monoclinic Mn2O(CO3) (Cc, no. 9) was studied in r2SCAN+U, where its net spin moment equals 0.0 Bohr magnetons per atom.
Within DFT-PBE, Cs7Fe4Te8 (Cmm2) is found to have a calculated bandgap energy of 0.1 eV.
hexagonal CeCo3B2 (P6/mmm, no. 191) (spin-unpolarized) was studied in DFT-r2SCAN, where its V/N equals 11 Å3/atom. When CeCo3B2 (P6/mmm) is measured, the volume is 11.23 Å³/atom (diffraction).
Within DFT-r2SCAN, 2H-AgFeO2 (P63/mmc, no. 194) is found to have a net spin moment of 0.0 Bohr magnetons per atom.
Within r2SCAN+rVV10, orthorhombic RbVO3 (Pbcm, no. 57) is found to have a V/N of 17 Å3/atom. Measurements on it find a volume of 17.18 Å³/atom (diffraction).
tetragonal W2NiIr4Ga (I4/mmm, no. 139) was studied in DFT-r2SCAN, where its E_form equals -0.3 eV per atom.
Within DFT-PBE, KInSe2 (I-42d) is found to have an E_form of -0.9 eV per atom.
inverse spinel CuCo2O4 (Imma, no. 74) was studied in DFT-r2SCAN (remark: the magnetic order is undecided), where its maximum on-site magnetic moment equals 2.35 μB and its spontaneous magnetization equals 0.00 T.